DFT results

According to r2SCAN meta-GGA, VW4Ge3Si7 (Cm) has a near-Fermi-level density of states (DOS, window half-width ≈ 0.4 eV) of 0.226 states/eV per atom.

At the HSE06@PBE level, KTlF₃ (Fm3̄m, No. 225) shows a calculated band gap of 2.79 eV.

At the vdW-DF level, L12 Cu₃Pt shows a near-Fermi-level density of states (DOS, window half-width ≈ 0.4 eV) of 0.364 states/eV per atom.

According to r2SCAN+D3(BJ), an atomically thin sheet of Cd₃Br₄Cl₂ (P1̄, No. 2) (1L nanosheet) has an E_vac − E_VBM of 7.74 eV.

At the PBE+D3(BJ) level, the (112̄0) surface plane of CuPt-ordered InGaAs₂ (slab thickness = 8.3 Å) (remark: doubtful: it includes the strain energy of another functional's geometry) shows a surface formation energy of 0.67 J m-2.

According to r2SCAN meta-GGA, a (001) film of Fe (about 14 Å thick, with Co for the outermost Fe) has a magnetic moment per atom of 2.44 μB per atom.

According to DFT (PBEsol), PbSi₇ (R3m, No. 160) has a near-Fermi-level density of states (DOS, window half-width ≈ 0.2 eV) of 0.149 states/eV per atom.

At the DFT (PBEsol) level, a neutral Li-site vacancy in LiYHfZr (P3m1, No. 156) (supercell size: 36 atoms) shows a near-Fermi-level density of states (DOS, window half-width ≈ 0.4 eV) of 1.117 states/eV per atom.

According to HSE06@PBE, the (010) surface plane of Mg₃Zn₂O₅ (Immm, No. 71) (slab thickness = 6.4 Å) has a calculated band gap of 4.12 eV.

At the DFT (PBEsol) level, LiAg₂Cd (Fm3̄m, No. 225) shows a near-Fermi-level density of states (DOS, window half-width ≈ 0.2 eV) of 0.300 states/eV per atom and a mean magnitude of the group velocity on the Fermi surface of 11.84 10⁵ m/s.

According to MACE-MPA-0 (machine-learned potential), Ti5NiBPbSi (Pm) has a G_VRH of 68.31 GPa, a Hill-averaged Young's modulus of 175.2 GPa, a Γ-point frequency of the computational cell's topmost phonon branch of 468.6 1/cm, a mixing energy relative to Ti₅NiBSi₂ and Ti₅NiBPb₂ in the Amm2 structure of 10.99 meV per atom, a Poisson's ratio (Hill) of 0.283 and a longitudinal sound speed in the polycrystalline material of 5.847 km s⁻¹.

According to vdW-DF-cx, the (112̄0) surface plane of InGaAsSb (P3m1, No. 156) (slab thickness = 4.3 Å) (remark: doubtful: it includes the strain energy of another functional's geometry) has a surface formation energy of 0.51 J m-2.

According to DFT-LDA, the (001) surface plane of rock salt zirconium(IV) carbide (Fm3̄m, No. 225) (slab thickness = 14.1 Å) has a work function Φ of 4.17 eV. When ZrC (Fm-3m) is measured, the work function is 3.8 eV.

At the MEAM (force field) level, B2 CuPd shows an average volume per atom of 12.7 Å3/atom. In the lab, it shows a volume of 13.34 Å³/atom (diffraction).

According to DFT (PBE), the (110) surface of Ti2N2O (Cmc21) (15.6 Å film) (remark: doubtful: the cells may differ in a second way, such as a distortion that only some of them made, so their differences needn't come from the stated change) has a mean nearest-neighbour (NN) spacing of 1.869 angstrom, a film thickness t from the outermost nuclear positions of 12.36 angstrom and a shortest interatomic contact of 1.796 angstrom.

At the DFT (PBEsol) level, the (010) surface plane of Ga₃AlSb₄ (Cm, No. 8) (slab thickness = 4.3 Å) shows a surface formation energy of 0.48 J m-2.

At the DFT (PBEsol) level, the (001) surface plane of manganese monoselenide (Fm3̄m, No. 225) (slab thickness = 13.1 Å) (remark: not the ground state) shows a surface formation energy of 0.42 J m-2.

At the vdW-DF-cx level, Na substituting for K in KCrS2 (R-3m) (1 in 7) shows a calculated width of the largest electronic gap close to EF of 1.106 eV and a calculated energy of the lowest unoccupied state relative to the highest occupied state of 1.106 eV.

At the PBE+D3 level, a neutral Mg interstitial in orthorhombic magnesium silicon nitride (Pna2₁, No. 33) (32 atoms per supercell, pure elements as reference) (remark: doubtful: it includes the strain energy of another functional's geometry) shows a defect formation energy of 7.00 eV.

According to DFT (PBEsol), the (101̄1) surface plane of PdIr (R3̄m, No. 166) (slab thickness = 4.7 Å) has a surface formation energy of 2.35 J m-2.

At the DFT (PBE) level, Hg substituting for Al in AlB2P3 (Cmc21) (1 in 12) shows a unit-cell edge length a of 10.31 angstrom, a b-axis lattice constant of 5.970 angstrom, a c lattice constant of 5.628 angstrom, an avg. dopant–NN distance (4 neighbors) of 2.472 angstrom and a ΔV_atom/V_atom of 0.402 %.

According to DFT (PBE), the (111) surface plane of HfIr₃ (Pm3̄m, No. 221) (slab thickness = 6.8 Å) has a work function Φ of 4.98 eV.

According to DFT (PBEsol), Co2Pd3PtNi2 (Amm2) has a magnetic moment per atom of 0.82 μB per atom.

According to HSE06@PBE, the (001) surface plane of anatase-type zirconium(IV) oxide (slab thickness = 13.3 Å) has an E_vac − E_VBM of 7.14 eV.

According to DFT (PBEsol), the (110) surface plane of niobium(II) oxide (Pm3̄m, No. 221) (slab thickness = 10.9 Å) has a mean nearest-neighbour (NN) spacing of 2.059 angstrom, a film thickness t from the outermost nuclear positions of 8.943 angstrom and a shortest interatomic contact of 2.020 angstrom.

According to PET-OMat-S (machine-learned potential), a Cs atom occupying a Rb lattice site in vacancy-ordered double perovskite rubidium chloroplatinate (substituted fraction x = 1/8) has an energy of substitution of -0.14 eV.

According to DFT (PBE), a Cd atom occupying a Li lattice site in LiPt₆Pd (P4/mmm, No. 123) (substituted fraction x = 1/4) has a near-Fermi-level density of states (DOS, window half-width ≈ 0.4 eV) of 1.095 states/eV per atom.

According to DFT (PBEsol), a F atom occupying an O lattice site (next to 1 Si) in MoSiO₄ (Cmmm, No. 65) (6.25% F-doped) (remark: doubtful: the cells may differ in a second way, such as a distortion that only some of them made, so their differences needn't come from the stated change) has a unit-cell edge length a of 6.355 angstrom, a b-axis lattice constant of 6.635 angstrom, a c lattice constant of 2.701 angstrom, an average distance from the dopant atom to the nearest neighboring atom of 2.112 angstrom and a ΔV_atom/V_atom of 2.101 %.

According to PET-OMAD-S+D3(BJ) (machine-learned potential), a Si atom occupying a Sb lattice site in In₂PSb (P4̄m2, No. 115) (substituted fraction x = 1/8) has an energy of substitution of 0.80 eV.

At the DFT (PBEsol) level, a neutral O vacancy (site 2 of 3) in Ti3VO8 (Cmmm) (24-atom cell) (remark: doubtful: the average over energy may be far from the value at the Fermi level itself, and can even change the other way) shows a degree of spin polarisation around EF of 67.22 %.

At the MACE-MPA-0 (machine-learned potential) level, SnGeSeTe (R3m) shows a lowest zone-center optical phonon frequency (negative if imaginary) of 58.61 1/cm.

According to DFT-LDA, an atomically thin sheet of TiMoS₄ (Pm, No. 6) (1L nanosheet) has an enthalpy of formation of -1.12 eV per atom.